## Ge4Te3Se [R3m], (10-14) surface
r2SCAN+rVV10 results
surface energy: 0.4 J/m²

## Ti2Hf2N3(0 0 1) [C2/m]
r²SCAN results
work function: 3.5 eV

## Mo2Ba3O9 [C2/c]
HSE06 results
electronic permittivity: 4.10
lowest optical vibration at Γ: 34 cm⁻¹
highest vibration at Γ, with the longitudinal shift: 905 cm⁻¹

## Y2O2Te (yttrium oxytelluride) [C2/c]
HSE06 results
calculated band gap: 2.2 eV

## BiBa4SbO [I4mm]
r2SCAN+rVV10 results
bulk modulus: 35 GPa

## Bi2MnSe4 [C2/m], (001) surface
r²SCAN results
surface energy: 0.1 J/m²

## SiNCl [Pca21], temperature: 300
HSE06+D3 results
lattice thermal conductivity along c at 300 K by the Boltzmann equation in HSE06: 22.09 W/(m K)

## Be2InSbN4 [Pmn21], (230) surface
r²SCAN results
surface energy: 1.2 J/m²

## Zn4SrGe2 [Cmmm]
r2SCAN, with independent particles results
film's extinction coefficient k at 193 nm: 2.06
film's refractive index n at 193 nm: 0.50

## MoCr3O6 [R3]
r2SCAN+U, with HSE06's ε∞ results
largest coupling of a longitudinal thickness vibration: 0.4 %
largest longitudinal piezoelectric voltage coefficient: 12.3 mV m/N
largest harvesting figure e31,f²/ε: 0.3 GPa
largest coupling of a shear thickness vibration: 0.3 %

## AgBiP2S6 [P-1], (01-1) surface
r2SCAN+rVV10 results
surface energy: 0.2 J/m²

## zinc-blende magnesium sulfide
r²SCAN results
electron mass in the lightest direction: 0.28 mₑ
electron mass in the heaviest direction: 0.28 mₑ
electrons' distance to the next band at their edge: 4.44 eV
electrons' least distance to the next band, among the states near their edge: 4.28 eV
distance from the electrons' edge to the other spin's: 0.00 eV
hole mass in the lightest direction: 1.58 mₑ

## C3S2 (carbon subsulfide) [Cmce]
optB86b-vdW results
density: 1.61 g/cm³
energy above competing phases: 651 meV/atom

## Ag2O3 (silver(III) oxide) [Fdd2]
r²SCAN results
density: 7.00 g/cm³
energy above competing phases: 86 meV/atom
cohesive energy: 2.90 eV/atom
measured: density = 7.084 g/cm³

## Ga2Te5 [I4/m], temperature: 300
GGA-PBEsol results
lattice thermal conductivity in its best direction at 300 K by the Boltzmann equation in PBEsol: 3.07 W/(m K)
mean lattice thermal conductivity with one isotope of each element at 300 K by the Boltzmann equation in PBEsol: 2.48 W/(m K)
share of the heat-carrying phonons' scattering that is by four-phonon collisions at 300 K by the Boltzmann equation in PBEsol: 10.0 %
free path beyond which half of the heat is carried at 300 K by the Boltzmann equation in PBEsol: 36.3 nm
lattice thermal conductivity along a at 300 K by the Boltzmann equation in PBEsol: 2.11 W/(m K)
lattice thermal conductivity along b at 300 K by the Boltzmann equation in PBEsol: 2.11 W/(m K)

## PbBi2Nb2O9 [Cmc21]
r2SCAN with the gap of HSE06, with independent particles results
film's extinction coefficient k at 532 nm: 0.00
film's refractive index n at 532 nm: 2.45

## La3GaOS5 [Pnma]
r²SCAN results
calculated least direct gap: 1.50 eV
measured: band gap = 2.3 eV (diffuse reflectance)

## ThCr2Si2-type Ir2YSi2
r2SCAN, with independent particles results
film's extinction coefficient k at 193 nm: 1.97
film's refractive index n at 193 nm: 2.02

## Ga2Co3Ta [P-3m1]
r2SCAN+rVV10 results
energy of formation: -0.3 eV per atom

## ScSmSi(0 0 1) [I4/mmm]
r²SCAN results
surface energy: 0.9 J/m²

## Cd2OS [I-42d]
AMSET without the carriers' screening of phonons (r2SCAN's bands fitted to HSE06's, with spin-orbit coupling) results
share of polar phonons in the pure crystal's scattering of electrons at 300 K: 81 %
ratio of the best axis's peak power factor with electrons at 300 K by AMSET to the worst axis's at that doping: 1.0
peak power factor with electrons at 300 K by AMSET along the best axis: 2.3 μW/(cm K²)
conductivity with 10¹⁹ electrons per cm³ at 300 K by AMSET: 260 S/cm
mobility with 10¹⁹ electrons per cm³ at 300 K by AMSET: 163 cm²/(V s)

## BiAcO3 [P21/c]
r2SCANh results
volume: 17 Å³ per atom

## SnP2S6 [R3]
AMSET (on r2SCAN's bands) results
mobility of electrons in the photodiode: 46.5 cm²/(V s)
mobility of holes in the photodiode: 14.8 cm²/(V s)

## MnAu5 [Pmmn]
r²SCAN results
calculated band gap: 0.0 eV

## Cd3Rb2O4 [Cm]
r²SCAN results
net moment: 0.0 μB per atom

## TiScO [Imma]
r²SCAN results
bulk modulus: 141 GPa

## Ca4SmO(BO3)3 (SmCOB) [Cm]
r2SCAN, harmonic results
lowest optical phonon at Γ (negative if imaginary) by r2SCAN: 26 cm⁻¹
highest phonon at Γ without the LO shift by r2SCAN: 1350 cm⁻¹
lowest phonon among the waves that double the cell (negative if imaginary) by r2SCAN: 32 cm⁻¹
most imaginary phonon (negative, or 0 if there is none) by r2SCAN: -26 cm⁻¹
top of the phonon spectrum by r2SCAN: 1361 cm⁻¹

## Na2Pd3Sn5 [Pnma]
r²SCAN results
net moment: 0.0 μB per atom

## Pb3SiO8 [Immm]
r²SCAN results
volume: 12 Å³ per atom

## W3Zn2O8 [P63mc]
r2SCAN+U results
bulk modulus: 198 GPa

## Fe2Ba3O6 [I4/mmm]
Boltzmann equation in r2SCAN results
share of the lattice thermal conductivity that is tunnelling between modes at 300 K by the Boltzmann equation in r2SCAN: 10.54 %
mean width of the phonons, as a share of their frequency, at 300 K by the Boltzmann equation in r2SCAN: 3.71 %

## BiMn2O6P [Pnma]
r2SCAN+U results
density: 5.61 g/cm³
energy above competing phases: -13 meV/atom